Calculated properties

formula, space group, theory, volume per atom [Å³ per atom], experimental value
B2SO6, I-42d, PBE0, 10.0, -
CsZnFeTe3, Ama2, r2SCAN+rVV10, 33.9, -
KAgLa2Se4, R-3m, DFT (r2SCAN), 29.2, -
TlFeF6, R-3, PBE0, 15.4, -
LaBS3, P21, r2SCANh, 21.2, -
Ca3(SO4)2(TeO3), P1, DFT (r2SCAN), 16.3, -
MnFeO(PO4), C2/c, r2SCAN+U, 11.5, -
K2CoMo3O11, C2/c, r2SCAN+U, 12.2, -
Sr2MnMoO6, R-3, r2SCAN+U, 12.8, Sr2MnMoO6 (P21/c): volume = 12.81 Å³/atom (diffraction)
BaThS5, Pmmm, DFT (r2SCAN), 25.0, -
Si4As2O11, P3m1, r2SCAN+rVV10, 15.7, -
CsSnI3, C2/m, r2SCAN+rVV10, 44.8, "CsSnI3 (Pnma): volume = 43.59 Å³/atom (300 K, diffraction)"
ScPt4Si, P4/mmm, DFT (PBEsol), 17.2, -
Zn2BeMoN4, Pna21, r2SCAN+rVV10, 10.8, -
Ca2NiGe, Cmcm, DFT (r2SCAN), 21.4, -
ScBeGe, P63/mmc, DFT (r2SCAN), 15.6, -
LaNi3Zn2, P6/mmm, DFT (r2SCAN), 15.2, -
Li3U2Sb3, P63/mcm, DFT (PBE), 24.6, -
EuMn2GeSi, I4mm, DFT (r2SCAN), 18.6, -
Rb2PdP2, Cmcm, DFT (PBE), 29.9, -
CsTl4F5, I4, HSEsol, 22.8, -
DyAu8In, P4/m, DFT (PBE), 19.2, -
Hf3Rh2Si3, Cmcm, DFT (PBE), 16.4, -
RbCo2F6, P4/nmm, r2SCAN+U, 14.2, -